First-principles data

Compound & Symmetry & Case & Method & Remark & Average volume per atom [Å3/atom] & experiment \\
\hline
Sb4Te3 & R-3m & -1.5% biaxial strain in the (0001) plane & r2SCAN+D3(BJ) & - & 32 & unstrained Sb4Te3 (R-3m): volume 31.50 Å³/atom (293 K, diffraction) \\
Sc3CoGa3Ge2 & P-62m & - & r2SCAN & - & 17 & - \\
Mg4SSe2Te & C2 & - & r2SCAN & - & 27 & - \\
ordered Cs0.5K0.5ZnSb0.75P0.25 & Cm & +1.6% uniaxial strain along [001] & PBEsol & - & 31 & - \\
MgZrHg & P4/nmm & - & LDA & - & 20 & - \\
HfMn3Mg8 & P3m1 & - & MACE-MPA-0 (machine-learned potential) & - & 21 & - \\
Mg5Hg2Se3Te4 & R3m & - & r2SCAN & - & 31 & - \\
CoFe7B4 & Amm2 & - & PBEsol & - & 9 & - \\
In3Y4BN8 & P3m1 & at 2.5 GPa & SevenNet-l3i5 (machine-learned potential) & - & 16 & - \\
TaSn4S8Se2 & P3m1 & - & rev-vdW-DF2 & - & 23 & - \\
ordered In0.625Ga0.375Sb0.5As0.5 & R3m & - & PBEsol & - & 29 & - \\
ordered CuIn0.5Al0.5O2 & P2/m & at 3 GPa & LDA & - & 11 & - \\
Cs3AsO4 & Imm2 & - & r2SCAN & - & 24 & Cs3AsO4 (Pnma): volume 23.30 Å³/atom (diffraction) \\
B2 PdCu & Pm-3m & - & r2SCAN-L & - & 14 & volume 13.34 Å³/atom (diffraction) \\
CaTiPb2O6 & P4mm & - & PBEsol & - & 14 & - \\
L12-ordered Au3Cu & - & - & EAM (force field) & - & 15 & volume 15.76 Å³/atom (diffraction) \\
Zr2Fe2Cu & C2/c & - & PET-OMat-S (machine-learned potential) & - & 16 & - \\
Ru2AgCu5 & P3m1 & +3% uniaxial strain along [0001] & LDA & - & 13 & - \\
IrMn8 & I4/mmm & - & HSEsol & not the ground state; doubtful & 10 & - \\
NaH & Fm-3m & - & PBEsol & - & 14 & volume 14.53 Å³/atom (diffraction) \\
Ga2Se2Te & I41md & +0.5% biaxial strain in the (100) plane & MACE-MPA-0 (machine-learned potential) & - & 30 & unstrained Ga2Se2Te (I41md): volume 28.26 Å³/atom (diffraction) \\
Cu3AlTe4 & I-42m & -1% uniaxial strain along [001] & PET-OMAD-S (machine-learned potential) & - & 26 & - \\
PrMo2Si2C & P4/mmm & -2.25% biaxial strain in the (001) plane & vdW-DF3-opt1 & - & 16 & unstrained PrMo2Si2C (P4/mmm): volume 16.01 Å³/atom (295 K, diffraction) \\
Ge7S6Te & R-3m & - & PBEsol & - & 20 & - \\
ScAgCu2F8 & I-4 & - & HSE06 & - & 13 & - \\
C6H11Cl3O2 & P21/c & at 4 GPa & r2SCAN+D4 & - & 8 & C6H11Cl3O2 (P21/c) at ambient pressure: volume 11.18 Å³/atom (203 K, diffraction) \\
CsNa2VO4 & I-42m & - & HSE06 & - & 17 & - \\
Sr2ZnO3 & P-3m1 & - & HSE06 & - & 14 & - \\
Li2MgGeTe4 & I-4 & - & PET-OMat-S (machine-learned potential) & - & 32 & - \\
MgPd5Cd2 & I4/mmm & - & HSE06 & - & 16 & - \\
NbPt2SSe5 & P3m1 & - & r2SCAN+D3(BJ) & - & 21 & - \\
Fe4CoIn2 & R-3m & +0.75% uniaxial strain along [0001] & PET-OMat-S (machine-learned potential) & - & 14 & - \\